Compound, Symmetry, System, Theory, Remark, Volume [Å³/atom], observed
Cd-Y-Cu compound CdYCu4, F-43m, -, HSE06, -, 15.8, -
titanium tantalum vanadium carbide Ti2TaV3C4, P-3m1, at 16 GPa, HISS, doubtful: the cell isn't fully relaxed, 10.6, -
In5Al3P4Sb4, R3m, -, HSE06, -, 28.0, -
4H-Ge, P63/mmc, -, optB88-vdW, -, 24.3, "Ge (Fd-3m): volume = 22.64 Å³/atom (298 K, diffraction)"
silver copper chloride Ag3CuCl8, R-3m, -, GGA-PBEsol, -, 20.5, -
W5Te8, C2/m, -, PET-MAD-S 1.6 (machine-learned potential), -, 24.0, -
W-Nb-Al compound WNb5Al2, P-4m2, -, HSE06, -, 16.9, -
SrZrO3 (SZO), Cmcm, at 2.5 GPa, GGA-PBEsol, -, 13.5, SrZrO3 (Pnma) at ambient pressure: volume = 13.79 Å³/atom (diffraction)
Sc8TeO3, I4mm, -, r²SCAN, -, 19.3, -
Na2PtC6N6, P-31m, -, r²SCAN, -, 16.8, -
HfOS (hafnium oxysulfide), P213, -1.5% uniaxial strain along [001], PET-OMat-S (machine-learned potential), -, 15.3, -
Hf-Pd-Sn compound HfPd4Sn3, R-3m, -, r2SCAN-L, -, 18.9, -